Q: What does r2SCAN meta-GGA give for NaSnP (P63mc)?
A: The C33 is 46.08 GPa, the C44 is 14.06 GPa, the Poisson's ratio (Voigt–Reuss–Hill average) is 0.237, the longitudinal sound velocity v_l (polycrystalline) is 4.122 km s⁻¹, the isotropic aggregate V_S is 2.419 km s⁻¹ and the Θ_D (elastic) is 271.1 K.

Task: estimate the DFT (PBEsol) result for CaMg2Sb2 (P-3m1) (on the lattice of CaMg2Bi2).
Answer: C33 58.29 GPa, C44 24.40 GPa, Poisson's ratio (Voigt–Reuss–Hill average) 0.209, longitudinal sound velocity v_l (polycrystalline) 4.192 km s⁻¹, isotropic aggregate V_S 2.543 km s⁻¹ and Θ_D (elastic) 270.8 K
Experiment gives unstrained CaMg2Sb2 (P-3m1) a longitudinal speed of sound of 4.33 km/s (polycrystal) and a transverse speed of sound of 2.716 km/s (polycrystal).

Task: estimate the PBE+D3(BJ) result for WSTe (R3m).
Answer: C33 69.78 GPa, C44 22.41 GPa and Poisson's ratio (Voigt–Reuss–Hill average) 0.215

Q: What does r2SCAN+rVV10 give for r-BN (R3m)?
A: The C33 is 37.90 GPa and the C44 is 6.67 GPa.

Q: What does DFT-LDA give for Pb3CGe2 (P3m1)?
A: The C33 is 115.3 GPa and the C44 is 27.57 GPa.

Task: estimate the DFT (PBEsol) result for LaSc2S4Br (P4/mmm).
Answer: C33 74.99 GPa, C44 6.70 GPa, Poisson's ratio (Voigt–Reuss–Hill average) 0.377, longitudinal sound velocity v_l (polycrystalline) 4.946 km s⁻¹, isotropic aggregate V_S 2.199 km s⁻¹ and Θ_D (elastic) 241.6 K

Q: What does r2SCAN meta-GGA give for MgO (P42/mnm)?
A: The C33 is 218.6 GPa, the C44 is 48.63 GPa and the Poisson's ratio (Voigt–Reuss–Hill average) is 0.344.
Experimentally, MgO (Fm-3m) has a Poisson's ratio of 0.18 (295 K, Voigt-Reuss-Hill average of measured elastic constants).

Q: What does DFT (PBE) give for In2GaAlS6 (R3)?
A: The C33 is 129.0 GPa, the C44 is 22.13 GPa and the reciprocal of the direction-averaged inverse hole effective mass is 0.694 m₀.

Task: estimate the GFN1-xTB (tight binding) result for 2H-WS2 (remark: doubtful: it relaxed to a cell whose proportions differ from the given one's by over 8%).
Answer: C33 81.87 GPa, C44 12.38 GPa and Poisson's ratio (Voigt–Reuss–Hill average) 0.257

Task: estimate the DFT (PBEsol) result for MgCdZnO3 (P3m1).
Answer: C33 218.3 GPa, C44 24.92 GPa and reciprocal of the direction-averaged inverse hole effective mass 0.428 m₀

Task: estimate the DFT (PBEsol) result for Ta2Nb3MoC6 (P3m1).
Answer: C33 568.0 GPa and C44 262.6 GPa

Q: What does DFT (PBE) give for CdZnSe2 (P-4m2)?
A: The C33 is 73.46 GPa, the C44 is 27.73 GPa, the Poisson's ratio (Voigt–Reuss–Hill average) is 0.340, the longitudinal sound velocity v_l (polycrystalline) is 3.964 km s⁻¹, the isotropic aggregate V_S is 1.951 km s⁻¹ and the Θ_D (elastic) is 217.6 K.

Task: estimate the GFN1-xTB (tight binding) result for TaMo3S8 (P-6m2).
Answer: C33 86.78 GPa and C44 6.46 GPa

Task: estimate the DFT (PBEsol) result for HfZrO4 (I-4m2).
Answer: C33 226.9 GPa and C44 22.27 GPa

Q: What does DFT (PBEsol) give for InScN2 (P3m1)?
A: The C33 is 157.6 GPa and the C44 is 48.32 GPa.

Task: estimate the PBEsol+U result for wurtzite LiCl.
Answer: C33 34.69 GPa and C44 8.18 GPa

Q: What does r2SCAN meta-GGA give for CdHgZnTe3 (P3m1)?
A: The C33 is 77.95 GPa, the C44 is 14.56 GPa, the Poisson's ratio (Voigt–Reuss–Hill average) is 0.328, the longitudinal sound velocity v_l (polycrystalline) is 3.178 km s⁻¹, the isotropic aggregate V_S is 1.609 km s⁻¹ and the Θ_D (elastic) is 167.6 K.

Q: What does DFT-LDA give for rutile HfO2?
A: The C33 is 503.4 GPa and the C44 is 106.3 GPa.

Task: estimate the DFT-LDA result for Li3As (P63/mmc).
Answer: C33 101.8 GPa, C44 23.54 GPa, Poisson's ratio (Voigt–Reuss–Hill average) 0.169, longitudinal sound velocity v_l (polycrystalline) 5.679 km s⁻¹, isotropic aggregate V_S 3.585 km s⁻¹ and Θ_D (elastic) 474.4 K

Q: What does DFT (PBEsol) give for SrCdO2 (P4/mmm)?
A: The C33 is 130.0 GPa, the C44 is 13.44 GPa and the Poisson's ratio (Voigt–Reuss–Hill average) is 0.319.

Task: estimate the DFT (PBE) result for GaInNAs (P3m1).
Answer: C33 168.5 GPa and C44 30.74 GPa

Q: What does DFT (PBEsol) give for SnSi11 (P-4m2)?
A: The C33 is 143.7 GPa, the C44 is 66.21 GPa, the Poisson's ratio (Voigt–Reuss–Hill average) is 0.236, the empirical-model Hv is 8.452 GPa, the longitudinal sound velocity v_l (polycrystalline) is 7.603 km s⁻¹ and the isotropic aggregate V_S is 4.466 km s⁻¹.

Q: What does DFT (PBEsol) give for InAl2P3 (P3m1)?
A: The C33 is 152.1 GPa, the C44 is 35.34 GPa, the Poisson's ratio (Voigt–Reuss–Hill average) is 0.282, the empirical-model Hv is 6.092 GPa, the longitudinal sound velocity v_l (polycrystalline) is 6.361 km s⁻¹ and the isotropic aggregate V_S is 3.502 km s⁻¹.

Task: estimate the DFT (PBEsol) result for CsKCl2 (R-3m) (at 2 GPa).
Answer: C33 33.71 GPa, C44 19.57 GPa, Poisson's ratio (Voigt–Reuss–Hill average) 0.340, longitudinal sound velocity v_l (polycrystalline) 3.488 km s⁻¹, isotropic aggregate V_S 1.718 km s⁻¹ and Θ_D (elastic) 180.4 K

Task: estimate the RPBE result for KMgSb (P4/nmm) (on the lattice of KMgBi).
Answer: C33 15.25 GPa, C44 10.14 GPa, Poisson's ratio (Voigt–Reuss–Hill average) 0.168, longitudinal sound velocity v_l (polycrystalline) 3.148 km s⁻¹, isotropic aggregate V_S 1.988 km s⁻¹ and Θ_D (elastic) 196.4 K

Q: What does r2SCAN meta-GGA give for tetragonal ZrO2?
A: The C33 is 301.1 GPa, the C44 is 27.54 GPa and the Poisson's ratio (Voigt–Reuss–Hill average) is 0.334.
In the lab, ZrO2 (P42/nmc) shows a Poisson's ratio of 0.31 (tetragonal, TZP ceramic).

Q: What does DFT (PBEsol) give for La2O3 (P-4m2)?
A: The C33 is 161.9 GPa, the C44 is 24.35 GPa, the Poisson's ratio (Voigt–Reuss–Hill average) is 0.323, the longitudinal sound velocity v_l (polycrystalline) is 5.000 km s⁻¹, the isotropic aggregate V_S is 2.554 km s⁻¹ and the Θ_D (elastic) is 324.2 K.
As measured, La2O3 (P-3m1) has a Debye temperature of 433 K.

Task: estimate the optB88-vdW result for delafossite AgInO2.
Answer: C33 290.6 GPa, C44 2.86 GPa and Poisson's ratio (Voigt–Reuss–Hill average) 0.408

Task: estimate the r2SCAN meta-GGA result for RbAu3Se2 (P-3m1).
Answer: C33 16.01 GPa, C44 10.18 GPa, Poisson's ratio (Voigt–Reuss–Hill average) 0.324, longitudinal sound velocity v_l (polycrystalline) 1.709 km s⁻¹, isotropic aggregate V_S 0.873 km s⁻¹ and Θ_D (elastic) 93.90 K

Task: estimate the r2SCAN meta-GGA result for Sr2GaSbO6 (P4/mmm).
Answer: C33 251.1 GPa, C44 103.0 GPa, Poisson's ratio (Voigt–Reuss–Hill average) 0.234, longitudinal sound velocity v_l (polycrystalline) 6.993 km s⁻¹, isotropic aggregate V_S 4.122 km s⁻¹ and Θ_D (elastic) 588.0 K

Task: estimate the DFT (PBE) result for BeZn2S2Se (P3m1).
Answer: C33 149.4 GPa, C44 30.70 GPa, Poisson's ratio (Voigt–Reuss–Hill average) 0.288, longitudinal sound velocity v_l (polycrystalline) 5.358 km s⁻¹, isotropic aggregate V_S 2.926 km s⁻¹ and Θ_D (elastic) 361.9 K

Q: What does DFT (PBEsol) give for SnSiO4 (I-4)?
A: The C33 is 33.69 GPa, the C44 is 11.64 GPa, the Poisson's ratio (Voigt–Reuss–Hill average) is 0.228, the longitudinal sound velocity v_l (polycrystalline) is 3.324 km s⁻¹, the isotropic aggregate V_S is 1.973 km s⁻¹ and the Θ_D (elastic) is 248.8 K.